{"compound": "Ga4BiSb3", "space_group": "R3m, no. 160", "method": "r²SCAN, with independent particles", "imaginary part of the film's refractive index at 365 nm": 2.32, "film refractive index at 365 nm": 4.02}
{"compound": "alpha-AlF3", "space_group": "R-3c, no. 167", "method": "r2SCAN", "formation energy from the elements [eV/atom]": -3.87, "expt.": "formation enthalpy -1510.4 kJ/mol (single crystal, 298.15 K, fluorine combustion calorimetry)"}
{"compound": "Pb2ZrTiO6", "space_group": "R3m", "system": "(11-26) surface", "method": "r2SCAN", "surface formation energy [J/m^2]": 0.96}
{"compound": "xenotime YPO4", "method": "an optimally tuned hybrid with spin-orbit coupling", "calculated VBM–CBM gap [eV]": 9.47, "expt.": "optical gap 8.55 eV (powder, 7 K, exciton peak in VUV luminescence excitation spectrum)"}